Calculated properties

[HSE06] MgCd3SSe3 [P3m1]: computed electronic band gap = 2.05 eV
[HSE06] Mo3Co4Sn2 [P-3m1], +2.25% shear deformation between [1-100] and [0001]: density of states within about 0.2 eV of the Fermi energy = 0.380 states/eV per atom, spin polarisation near the Fermi level = 32.61 %, largest local magnetic moment (spin contribution) = 1.857 μ_B, elastic strain energy = 1.767 meV atom⁻¹, shear stress = 1.738 GPa
[PBE0] C17H22B10 [P-1]: computed electronic band gap = 3.46 eV
[r²SCAN] Au3Ag4 [I4/mmm]: volume per atom = 17.6 A^3/atom
[GW (G0W0@r²SCAN)] Rb4HfO4 [I-42m]: computed electronic band gap = 4.07 eV
[PBEsol] Na2TaNbO6 [R3]: volume per atom = 11.9 A^3/atom
[PBEsol+DMFT] Fe5Al3 [Cmmm], -1.5% uniaxial strain parallel to [001]: maximum long-time d-shell magnetic moment in the paramagnetic phase = 2.048 μ_B, largest unscreened (instantaneous) d-shell local moment = 2.430 μ_B
[HISS] Ca2CrN3 [P-1]: volume per atom = 13.4 A^3/atom [experimental value: volume 13.78 Å³/atom (173 K, diffraction)]
[r²SCAN] Al5As2Sb3 [R3m]: volumetric mass density = 4.027 g/cm^3, ⟨d_NN⟩ = 2.547 Å, a-axis length = 4.229 Å, lattice parameter c = 51.91 Å, mean bond length between the Al site and its 4 nearest neighbours = 2.594 Å
[HSE06] La2ScFeO6 [P-6m2]: total magnetic moment per atom = 0.50 μ_B/atom
[MACE-MPA-0 (machine-learned potential)] SmMnGe [P4/nmm]: bulk modulus B = 62 GPa
[LDA] Ba2AuSe2Br [R-3m] (remark: doubtful: it includes the strain energy of another functional's geometry): enthalpy of formation = -1.47 eV atom⁻¹
[LAK] TiW5Ge2 [P-4m2], P = 12 GPa: density of states within about 0.2 eV of the Fermi energy = 0.368 states/eV per atom
[PBEsol] D0a NbPt3, +1% equibiaxial strain in (100): density of states within about 0.2 eV of the Fermi energy = 0.604 states/eV per atom, elastic strain energy = 4.527 meV atom⁻¹, mean in-plane normal stress in the tension-positive convention = 4.714 GPa
[PBEsol] MgPtF6 [P-31c] (remark: doubtful): reciprocal of the direction-averaged inverse hole effective mass = 4.607 m₀
[HSE06] La2PdAs2 [P6_3/mmc], +2% equibiaxial strain in (0001): computed electronic band gap = 0.00 eV
[HSEsol] RuGe [P6/mmm], on the lattice of FeGe: total magnetic moment per atom = 0.51 μ_B/atom
[r²SCAN+D3(BJ)] C12H4F4Cl2O2 [P-1], P = 3 GPa: computed minimum direct energy gap = 1.284 eV
[BEEF-vdW] Hf8Ru3Zn [P4/mmm]: volume per atom = 19.0 A^3/atom
[EAM (force field)] Fe8Co3Pt2Ni3 [Amm2], +1.6% biaxial strain in the (100) plane: volume per atom = 11.8 A^3/atom
[SG4] CuMgAlSe3 [Cm]: enthalpy of formation = -0.73 eV atom⁻¹
[r²SCAN] MgLuAg2 [P4/mmm]: density of states within about 0.2 eV of the Fermi energy = 0.477 states/eV per atom, average electron speed at the Fermi level = 7.211 10⁵ m/s, VRH shear modulus G = 30.52 GPa, VRH-averaged elastic modulus E = 80.23 GPa, C11 = 92.08 GPa, C12 = 57.77 GPa
[SevenNet-l3i5 (machine-learned potential)] Co3Cu7 [Cm] (remark: without LO-TO splitting): ω_max(Γ) = 282 cm^-1
[MACE-MPA-0 (machine-learned potential)] Cu3In2 [P-3m1]: C44 = 28.07 GPa, Poisson's ratio (Voigt–Reuss–Hill average) = 0.420, isotropic aggregate V_P = 3.498 km/s, polycrystalline shear wave velocity = 1.301 km/s, elastic Debye temperature θ_D = 170.0 K